Computed values

| Formula | Symmetry | System | Method | Remark | Result | experiment |
|---|---|---|---|---|---|---|
| AlB2PAs2 | No. 44 | at 5 GPa | PET-MAD-S 1.6 (machine-learned potential) | - | Tr(κ_L)/3 at 300 K 115.7 W/m-K; average lattice thermal conductivity of the isotopically pure crystal at 300 K 116.7 W/m-K | - |
| LaYIn2S6 | No. 31 | - | DFT (LDA) | - | volume per atom 21.6 Å³ per atom | - |
| NiAs-type IrSn | - | +0.5% biaxial strain in the (11-20) plane | hybrid DFT (HSE06) | without LO-TO splitting | highest optical phonon frequency at Γ 175 cm⁻¹ | - |
| CsMgAgS2 | No. 67 | -1.5% biaxial strain in the (010) plane | r2SCAN+D3(BJ)-ATM+SOC | - | volume per atom 26.5 Å³ per atom | - |
| SiSe | No. 36 | - | HSE06+D3(BJ) | - | volume per atom 23.2 Å³ per atom | - |
| Sn3S5Se | P31m | - | r2SCAN+D3(BJ) | - | E_f -0.57 eV/atom | - |
| NbMo2Pt | No. 131 | - | DFT (PBEsol) | - | lowest ω_opt(Γ) (< 0 if imaginary) 61.08 cm⁻¹ | - |
| ZrTi2AgIn2 | No. 139 | - | PET-OMat-S (machine-learned potential) | - | B_0 95 GPa | - |
| SrTe | No. 194 | at 1.5 GPa | DFT (LDA) | - | calculated direct band gap 1.740 eV | SrTe (Fm-3m) at ambient pressure: smallest direct gap = 3.6 eV (optical spectroscopy) |
| HfAu2 | I4/mmm | - | WC | - | volume per atom 18.0 Å³ per atom | - |
| RbAlGeBr6 | No. 149 | - | DFT (r2SCAN) | - | CBM effective mass 0.71 m0 | - |
| AlAsSiSe | No. 156 | +1% uniaxial strain along [11-20] | HSE06+D3 | - | volume per atom 24.4 Å³ per atom | - |
| PdCd2 | No. 164 | - | vdW-DF3-opt2 | - | volume per atom 18.7 Å³ per atom | - |
| LaNi3Cu2 | No. 191 | -1.2% biaxial strain in the (0001) plane | hybrid DFT (HSE06) | - | lowest ω_opt(Γ) (< 0 if imaginary) 35.15 cm⁻¹ | - |
| ScPdGaAl4 | No. 123 | - | DFT (PBEsol) | - | elastic modulus C33 191.2 GPa; elastic modulus C44 55.05 GPa; VRH Poisson's ratio 0.255; longitudinal acoustic velocity (polycrystalline average) 6.218 km/s; polycrystalline shear wave velocity 3.566 km/s; elastic Debye temperature θ_D 460.0 K | - |
| wurtzite SiC | - | +3% shear strain between [1-100] and [11-20] | DFT (r2SCAN) | without LO-TO splitting | highest optical phonon frequency at Γ 847 cm⁻¹ | unstrained SiC (3C (zinc blende), F-43m): highest zone-centre phonon = 797.5 cm⁻¹ (292 K, FTIR reflectance) |
| MgInAlO4 | No. 74 | - | SCAN0 | - | calculated direct band gap 5.431 eV | - |
| ordered Ga0.5Al0.5N | No. 123 | -1.5% uniaxial strain along [100] | DFT (r2SCAN) | - | lowest ω_opt(Γ) (< 0 if imaginary) 242.6 cm⁻¹; Tr(κ_L)/3 at 300 K 29.85 W/m-K; lattice thermal conductivity κ_⊥ (normal to c) at 300 K 32.04 W/m-K; c-axis lattice thermal conductivity at 300 K 25.48 W/m-K; average lattice thermal conductivity of the isotopically pure crystal at 300 K 30.10 W/m-K | - |
| Nb4Rh4Bi3Sb | P-43m | - | DFT (r2SCAN) | - | lowest ω_opt(Γ) (< 0 if imaginary) 53.75 cm⁻¹ | - |
| LaAl2B2 | No. 164 | - | DFT (PBEsol) | - | out-of-plane (c-axis) ρλ product 13.43 10⁻¹⁶ Ω m² | - |
| AgCuSn | No. 139 | - | DFT (LDA) | - | elastic modulus C33 184.5 GPa; elastic modulus C44 12.50 GPa; VRH Poisson's ratio 0.397; longitudinal acoustic velocity (polycrystalline average) 3.746 km/s; polycrystalline shear wave velocity 1.550 km/s; elastic Debye temperature θ_D 202.3 K | - |
| Cs3Au2Br | No. 71 | at 1 GPa | DFT (r2SCAN) | - | lowest ω_opt(Γ) (< 0 if imaginary) 20.90 cm⁻¹ | - |
| ordered SnSe0.75Te0.25 | No. 166 | - | HISS | - | volume per atom 28.2 Å³ per atom | - |
| MgSnTe2 | No. 166 | at 2 GPa | PET-OMAD-S (machine-learned potential) | - | lowest ω_opt(Γ) (< 0 if imaginary) 52.34 cm⁻¹ | - |
| CuAgGeS2Te | Cm | +3% biaxial strain in the (010) plane, other dimensions held | PET-MAD-S 1.6 (machine-learned potential) | - | lowest ω_opt(Γ) (< 0 if imaginary) 42.65 cm⁻¹ | - |
| Ti6PdSb2 | No. 189 | - | DFT (PBEsol) | - | volume per atom 17.6 Å³ per atom | - |
| Heusler HfPd2Sn | - | - | DFT (PBEsol) | without LO-TO splitting | highest optical phonon frequency at Γ 147 cm⁻¹ | - |
| BaPtZnIn | No. 160 | - | DFT (r2SCAN) | - | ρ(300 K) 24.0 μΩ-cm | - |
| Sn4Ge3PbSi2 | No. 160 | - | PBEsol+SOC | - | density of states within about 0.4 eV of the Fermi energy 0.143 states/eV per atom | - |
| Ti6Al2N | No. 225 | - | MACE-MPA-0 (machine-learned potential) | without LO-TO splitting | highest optical phonon frequency at Γ 416 cm⁻¹ | - |
| BaPdGe3 | No. 107 | -3% uniaxial strain along [110] | hybrid DFT (HSE06) | - | calculated energy gap 0.00 eV | - |
| FrMgI3 | No. 194 | - | hybrid DFT (HSE06) | - | lattice parameter a 8.415 Å; c 7.093 Å; mass density 4.795 g/cc; average distance from each atom to its closest neighbor 3.182 Å; average distance between Mg and its 6 nearest neighbours 2.925 Å | - |